Computed values

| crystal | space group | system | theory | remark | result | observed |
|---|---|---|---|---|---|---|
| hafnium niobium zirconium silicide (HfNb2ZrSi4) | Pmmm | at 10 GPa | vdW-DF-C09 | - | DOS within ~0.2 eV of EF 0.500 states/eV per atom | - |
| aluminum scandium nitride (Al2ScN3) | P3m1 | - | DFT-PBEsol | without LO-TO splitting | highest optical phonon frequency at Γ 802 cm^-1 | - |
| CrS | P63/mmc | - | DFT-PBEsol | - | magnetic moment 0.00 μB per atom | - |
| InKP2S7 | C2 | -2.25% biaxial strain in the (001) plane, other dimensions held | DFT (LDA) | - | average electron effective mass 1.04 m_0 | - |
| Cr3Si-type PtV3 | - | +3% uniaxial strain along [001] | DFT-PBE | - | V/N 14.1 Å^3/atom | unstrained PtV3 (Pm-3n): volume 13.89 Å³/atom (diffraction) |
| ordered SnS1.25Se0.75 | Cm | - | HSE06@PBE | - | calculated energy gap 1.18 eV | SnS1.25Se0.75 (alloy, P-3m1): optical gap 1.71 eV (300 K, piezoreflectance) |
| hafnium niobium oxide (Hf3NbO8) | Amm2 | -3% uniaxial strain along [010] | DFT-PBE | doubtful: it includes the strain energy of another functional's geometry | strain energy 13.75 meV per atom | - |
| niobium telluride (NbTe2) | - | 2D sheet | DFT-PBEsol | - | wavenumber of the lowest-lying optical phonon at the Brillouin zone centre (negative if imaginary) 92.72 cm^-1 | - |
| Zn2AsI | R-3m | - | DFT-PBE | - | heat of formation -0.17 eV per atom | - |
| bismuth sulfide (Bi2S3) | - | 2D sheet | r²SCAN+D3(BJ) | - | ionization energy 6.11 eV | - |
| lutetium aluminum hafnium oxide (LuAlHfO5) | Amm2 | - | mBJ | - | average electron effective mass 0.68 m_0 | - |
| SnSiGe2 | R3m | - | GFN1-xTB (tight binding) | - | E_rel (reference: P3m1 ordering, 33% unlike pairs) -12.88 meV per atom | - |